When Mn3N2 (I4/mmm) is measured, the ordered moment is 3.4 μB (for Mn, 11 K, neutron powder diffraction). We ran DFT (r2SCAN) on Mn3N2 (I4/mmm) and found that its near-Fermi-level density of states (DOS, window half-width ≈ 0.4 eV) is 0.304 states/eV per atom and its maximum spin magnetic moment on a single atom is 3.541 μ_B.

We ran DFT-PBEsol on a neutral Pt vacancy in IrPt (P4/nmm) (32-atom cell) and found that its near-Fermi-level density of states (DOS, window half-width ≈ 0.4 eV) is 1.135 states/eV per atom.

We ran DFT-PBEsol on Al<sub>2</sub>Ru<sub>5</sub>Ta<sub>2</sub>Ti (P4/mmm) and found that its near-Fermi-level density of states (DOS, window half-width ≈ 0.4 eV) is 0.438 states/eV per atom, its modulus of rigidity (Hill average) is 120.3 GPa, its aggregate Young's modulus Y (VRH) is 309.1 GPa, its single-crystal elastic constant C11 is 422.8 GPa, its single-crystal elastic constant C12 is 135.7 GPa and its single-crystal elastic constant C13 is 151.1 GPa.

We ran HSE12 on B<sub>2</sub>Nb<sub>5</sub>P (Fmmm) and found that its near-Fermi-level density of states (DOS, window half-width ≈ 0.4 eV) is 0.183 states/eV per atom.

When HfInPt<sub>9</sub>Ti (I4/mmm) is calculated with DFT (LDA), the near-Fermi-level density of states (DOS, window half-width ≈ 0.4 eV) is 0.419 states/eV per atom.

When Cu<sub>4</sub>Ga<sub>6</sub>Y (P-6m2) is calculated with r2SCAN+SOC, the near-Fermi-level density of states (DOS, window half-width ≈ 0.4 eV) is 0.292 states/eV per atom.

We ran DFT-PBEsol on InTi<sub>3</sub> (Pm-3n) and found that its near-Fermi-level density of states (DOS, window half-width ≈ 0.4 eV) is 1.398 states/eV per atom.

We ran r2SCAN+SOC on a C-on-B substitution in BInZr<sub>3</sub> (Pm-3m) (12.5% C) and found that its near-Fermi-level density of states (DOS, window half-width ≈ 0.4 eV) is 0.520 states/eV per atom.